Calculations on L12 PtNi3 (Pm-3m, no. 221) with DFT-r2SCAN yield a bulk modulus of 227 GPa.

Calculations on PtZrS4 (P2/m, no. 10) with PBE+D3(BJ) yield a bulk modulus of 41 GPa.

With DFT-PBEsol, we obtain for cubic perovskite TiBaO3 a bulk modulus of 179 GPa. As measured, it has a bulk modulus of 200 GPa (cubic perovskite).

With PET-OMat-S (machine-learned potential), we obtain for cubic TiCaO3 (Pm-3m, no. 221) (at 2.5 GPa) a bulk modulus of 185 GPa. Experimentally, TiCaO3 (orthorhombic perovskite, Pnma) at ambient pressure has a bulk modulus of 170.9 GPa (single crystal, single-crystal XRD equation of state).

With DFT-PBEsol, we obtain for Be2CdN2 (P-3m1, no. 164) a bulk modulus of 187 GPa.

With PET-OMat-S+D3(BJ) (machine-learned potential), we obtain for ordered Hg0.25Zn0.75Te (P3m1, no. 156) a bulk modulus of 45 GPa.

With PET-OMAD-S (machine-learned potential), we obtain for ordered Mg0.25Cd0.25Zn0.5Te (Pm, no. 6) a bulk modulus of 42 GPa.

Calculations on AgCd (Pm-3m) with PBEsol+D3(BJ) yield a bulk modulus of 123 GPa.